Within r2SCAN+D3(BJ), HfZrVS6 (space group Cm) is found to have a DOS within ~0.2 eV of EF of 0.135 states/eV per atom, a spin polarisation in the vicinity of the Fermi level of 89.55 % and a maximum site-projected spin moment of 1.090 μ_B.
Within r2SCAN meta-GGA, Co3 Ge2 Zn2 (space group R-3m, #166) is found to have a unit cell dimension a of 3.971 Å and a c-axis lattice parameter of 19.37 Å.
Experimentally, PtS (tetragonal, B17, P42/mmc) has a band gap of 0.64 eV (polycrystal, thermal gap, p-type). Ag substituting for Pt in PtS (space group P42/mmc) (1 in 16) was studied in ωB97X (remark: doubtful), where its calculated widest gap in the density of states around EF equals 4.566 eV, its calculated electronic gap between occupied and empty levels equals 4.566 eV and its total spin moment per cell equals 0.999 μ_B.
plutonium antimonide (001) (space group Fm-3m, #225) (12.3 Å thick film) was studied in HSE06 hybrid DFT, where its DOS within ~0.2 eV of EF equals 0.129 states/eV per atom, its spin polarisation in the vicinity of the Fermi level equals 69.27 % and its maximum site-projected spin moment equals 4.874 μ_B.
V_Sn[0] in Ag6 Sn2 Sr1 (space group P4/mmm, #123) (periodic cell with 36 atoms) was studied in r2SCAN meta-GGA, where its DOS within ~0.4 eV of EF equals 0.327 states/eV per atom.
Pb_In in As1 Ga1 In1 N1 (space group P3m1, #156) (1 in every 9 substituted) was studied in PET-OMat-S (machine-learned potential), where its substitutional energy equals 1.05 eV.
Within DFT (PBEsol), Pd3 V1 (space group Pm-3m, #221) (remark: not the ground state) is found to have an enthalpy of formation of -0.25 eV/atom.
Within PET-OMat-S (machine-learned potential), Cd3 Se2 Te3 Zn2 (100) (space group Imm2, #44) (8.7 Å thick film) is found to have a surface energy per unit area of 0.18 J m⁻².
H_i[0] in I2 K1 O6 Rb1 (space group Pm, #6) (30-atom simulation cell, with respect to the elemental phases) was studied in SCAN+rVV10 (remark: doubtful: it includes the strain energy of another functional's geometry), where its E_form equals 2.32 eV.
S_F in Ba1 Bi1 F1 Mg1 (space group P4/nmm, #129) (1 in every 8 substituted) was studied in r2SCAN meta-GGA, where its unit cell dimension a equals 4.679 Å, its c-axis lattice parameter equals 10.27 Å, its average nearest-neighbor distance at the 4-coordinate dopant site equals 2.870 Å and its relative change in volume per atom equals 4.331 %.
V_W[0] in hexagonal Laves phase Be2W (36-site supercell, μ_Be at the Be-rich limit) was studied in r2SCAN meta-GGA, where its E_form equals 3.41 eV.
Within DFT (PBEsol), cobalt phosphosulphide (010) (space group P21/c, #14) (13.4 Å thick film) is found to have a WF of 4.95 eV.
Within SCAN+rVV10, magnesium telluride (010) (space group Pmmn, #59) (14.0 Å thick film) is found to have a CBM depth below vacuum of 3.10 eV.
Cd substituting for Mg in Mg2YPt9 (space group P4/mmm) (1 in 4) was studied in AM05, where its DOS within ~0.4 eV of EF equals 0.792 states/eV per atom.
Within r2SCAN+D3(BJ), As4 Bi3 Sb1 Se4 (space group Cm, #8) (remark: doubtful: the cell and its end members may not have kept one structure) is found to have a mixing energy relative to BiAsSe and SbAsSe in the C2/m structure of 1.075 meV atom⁻¹.
tungsten tetraboride (10-10) (space group P63/mmc, #194) (7.6 Å thick film) was studied in HSE06 hybrid DFT, where its WF equals 5.39 eV.
Within HSE06 hybrid DFT, As_Rh[0] (12-fold site) in As3 Rh6 Si1 Sr1 (space group P-6m2, #187) (33-atom simulation cell, with respect to the elemental phases) (remark: doubtful: it includes the strain energy of another functional's geometry) is found to have an E_form of 2.55 eV.
Within MACE-MPA-0+D3(BJ) (machine-learned potential), Ag1 Al2 Na1 Se4 (space group I-4, #82) is found to have a shear modulus (VRH average) of 8.41 GPa, a Young's modulus E in the Hill approximation of 23.69 GPa, a highest phonon frequency at q = 0 for the cell used in the calculation of 368.6 cm^-1, a ν_VRH of 0.409, a polycrystalline longitudinal sound velocity of 3.618 km s⁻¹ and a transverse elastic wave velocity in the polycrystal of 1.418 km s⁻¹.
Within DFT (PBEsol), Ba_Ca in Ca2 Ni3 Pt1 (space group R-3m, #166) (1 in every 8 substituted) is found to have a DOS within ~0.4 eV of EF of 0.751 states/eV per atom.
Within DFT (PBEsol), Al1 Mg3 Pt2 Y3 (space group P31m, #157) is found to have a DOS within ~0.4 eV of EF of 0.678 states/eV per atom.
pyrite-type GeN2 (001) (7.0 Å thick film) was studied in revTPSS, where its ionization potential (IP) equals 4.89 eV.
Within r2SCAN meta-GGA, a neutral Mg vacancy (site 1 of 2) in Mg2Cd3ZnSe6 (space group Cm) (36-atom cell, from the pure elements) is found to have an E_form of 5.42 eV.
In experiments on HfO2 (phase not stated), the electron affinity is 2.5 eV. Within mBEEF, monoclinic hafnium(IV) oxide (100) (space group P21/c, #14) (10.0 Å thick film) is found to have a CBM depth below vacuum of 3.57 eV.
H_O (3-fold site) in sanmartinite (zinc tungsten oxide) (1 in every 16 substituted) was studied in DFT (PBEsol) (remark: doubtful: the moment doesn't fit the electron count, so bands are partly filled on this k-mesh), where its calculated widest gap in the density of states around EF equals 2.748 eV and its calculated electronic gap between occupied and empty levels equals 0.000 eV.
In experiments on bulk ZnGeN2 (Pna21), the band gap is 3.42 eV (powder). Within HSEsol, the (110) surface of ZnGeN2 (space group I-42d) (8.0 Å film) is found to have a calculated band gap Eg of 2.57 eV.
Within r2SCAN meta-GGA, CuRu5Pt2Zn2 (space group C2) is found to have an enthalpy of formation of 0.08 eV/atom.
Within HISS, Pt1 Rh3 (100) (space group I4/mmm, #139) (9.5 Å thick film) (remark: doubtful: it includes the strain energy of another functional's geometry) is found to have a surface energy per unit area of 2.64 J m⁻².
Within PBEsol+DMFT, S1 Se3 V3 (space group Cm, #8) is found to have a largest long-lived d-shell local moment in the paramagnetic state of 2.424 μ_B and an instantaneous d-shell moment (maximum over sites) of 2.729 μ_B.
Within EV93, a (100)-oriented film of Al2 Co2 Ti1 (ca. 11 Å thick, outermost aluminum exchanged for ruthenium) (remark: doubtful) is found to have a WF of 3.79 eV.
Within G0W0+BSE, Ge2 O8 Si1 Ti1 (space group Pmmm, #47) is found to have a ground-state direct-exciton binding energy of 0.510 eV and a refractive index at 589 nm including excitonic effects of 2.037.
Within r2SCAN meta-GGA, aluminium orthovanadate (110) (space group Cmcm, #63) (9.1 Å thick film) is found to have a CBM depth below vacuum of 6.66 eV.
Within vdW-DF2, Zn substituting for In in Ag2In2Se3Te (space group C2) (1 in 8) (remark: doubtful: it includes the strain energy of another functional's geometry) is found to have a substitutional energy of 0.33 eV.